DFT results

[r2SCAN+rVV10] ordered SnSe0.5S1.5 (space group R-3m, no. 166): E_form = -0.55 eV per atom
[RS-DDH] MgTe (space group F-43m): calculated bandgap = 3.62 eV; vs measured: band gap 3.5 eV (quoted in the Experimental column of Table 1)
[r2SCAN meta-GGA] BaGaSb (space group P3m1, no. 156): calculated bandgap = 0.29 eV
[HSE12] NbVW2 (space group P4/mmm, no. 123): frequency of the lowest Γ-point optical mode (negative values denote imaginary frequencies) = 101.2 1/cm
[DFT (PBEsol)] Hg2GeTe4 (space group I-42m, no. 121): E_form = -0.07 eV per atom
[r2SCAN meta-GGA] Ti2MoAl (space group P4/mmm, no. 123): volume per atom = 16.0 A^3/atom
[PBEsol+SOC] Co2AlSi (space group P4/mmm, no. 123): D(E) averaged from about 0.2 eV below to about 0.2 eV above E_F = 0.391 states/eV per atom, highest spin moment of any atom = 0.578 μ_B, max. abs. orbital moment on a single atom = 0.016 μ_B
[DFT (PBEsol)] GeSi2 (space group P-3m1, no. 164), under an applied pressure of 1 GPa (remark: without LO-TO splitting): highest optical phonon frequency at Γ = 494 1/cm